Q: What does PET-MAD-S 1.6 (machine-learned potential) give for CdSiSb2 (P3m1)?
A: The mean atomic volume is 31 Å^3/atom.

Task: estimate the HSE06 result for MoSSe (P-6m2).
Answer: computed Eg^dir 1.239 eV

Q: What does GFN1-xTB (tight binding) give for zinc-blende InP (F-43m) (+3.6% shear strain between [110] and [001]) (remark: without LO-TO splitting)?
A: The highest optical phonon frequency at Γ is 336 cm-1.
Experiment gives unstrained InP (zinc blende, F-43m) a highest zone-centre phonon of 302 cm⁻¹ (confocal micro-Raman).

Q: What does MACE-MPA-0 (machine-learned potential) give for PrTiO2S (P4/mmm) (remark: not the ground state)?
A: The mean atomic volume is 15 Å^3/atom.

Q: What does WC give for LaZn (Pm-3m)?
A: The density of electronic states g(E) within roughly 0.2 eV on either side of the Fermi level is 1.004 states/eV per atom and the ⟨vF⟩ is 4.431 10⁵ m/s.

Task: estimate the MACE-MPA-0 (machine-learned potential) result for ordered NiS0.5Se0.5 (R-3m).
Answer: softest optical mode frequency at q = 0 (negative if unstable) 79.97 cm-1

Task: estimate the PBE+U result for SrLu2MnF10 (I4/mmm).
Answer: ΔHf -4.1 eV/atom

Task: estimate the PBE result for beta-quartz GeO2.
Answer: computed band-gap energy 3.0 eV
In experiments on GeO2 (rutile, P42/mnm), the band gap is 4.68 eV.

Q: What does SCAN give for cubic PbTiO3 (Pm-3m) (started as Pmmm)?
A: The Hill shear modulus is 112.3 GPa, the VRH Young's modulus is 285.2 GPa, the ΔE relative to P4mm is 22.05 meV atom⁻¹, the Poisson's ratio (Voigt–Reuss–Hill average) is 0.270 and the polycrystalline longitudinal sound velocity is 6.533 km/s.
As measured, PbTiO3 (P4mm) has a Young's modulus of 81 GPa (298 K). As measured, PbTiO3 (phase not stated) has a Poisson's ratio of 0.2 (approximate, ceramic with PbTiO3 main phase).

Q: What does PBEsol+D3(BJ) give for petedunnite (CaZnSi2O6) (remark: doubtful: it includes the strain energy of another functional's geometry)?
A: The ΔHf is -2.7 eV/atom.

Task: estimate the AM05 result for BiNbSe4 (Cmmm).
Answer: computed band-gap energy 0.0 eV

Q: What does GFN1-xTB (tight binding) give for GeSi3C3Sn (P3m1)?
A: The bulk modulus is 140 GPa.

Q: What does PBE give for ordered K0.6Na0.4Br (I4/mmm)?
A: The elastic tensor component C13 is 6.23 GPa, the elastic tensor component C33 is 32.62 GPa and the elastic tensor component C44 is 6.18 GPa.

Q: What does PBE give for PbSi5N8 (Pm)?
A: The electron band mass is 0.57 m0.

Q: What does HSE06@PBE give for In3AlO6 (R3) (+1.6% biaxial strain in the (0001) plane)?
A: The computed Eg^dir is 3.257 eV.

Task: estimate the SevenNet-l3i5 (machine-learned potential) result for MoP (P63/mmc) (+3% biaxial strain in the (0001) plane, other dimensions held).
Answer: ΔE vs. the undeformed cell 26.14 meV atom⁻¹ and average in-plane stress (σxx + σyy)/2 (tensile > 0) 8.979 GPa

Task: estimate the PBEsol result for HfSi3O8 (C2) (at 9 GPa).
Answer: mean atomic volume 9 Å^3/atom

Q: What does WC give for NiFe (P-6m2)?
A: The total magnetic moment per atom is 1.6 μ_B/atom.
In experiments on Fe0.5Ni0.5 (alloy, Fm-3m), the saturation moment per atom is 1.65 μB (magnetisation).

Task: estimate the Tersoff (force field) result for SiO2 (Ima2).
Answer: mean atomic volume 19 Å^3/atom
Measurements on SiO2 (P3221) find a volume of 13.03 Å³/atom (diffraction).

Task: estimate the rVV10 result for BiSbAs2O8 (Pm).
Answer: mean atomic volume 15 Å^3/atom

Task: estimate the PBE result for HfV3Si4 (Pmm2).
Answer: mean atomic volume 14 Å^3/atom

Task: estimate the AM05 result for TiMoN2 (P6_3/mmc) (remark: without LO-TO splitting).
Answer: highest optical phonon frequency at Γ 632 cm-1

Q: What does r²SCAN give for InFe2GaO5 (C2/c)?
A: The total magnetic moment per atom is 0.9 μ_B/atom.

Task: estimate the PET-OMAD-S (machine-learned potential) result for Au4AgIn2Sn (Pmm2) (-2.25% uniaxial strain parallel to [100]).
Answer: mean atomic volume 20 Å^3/atom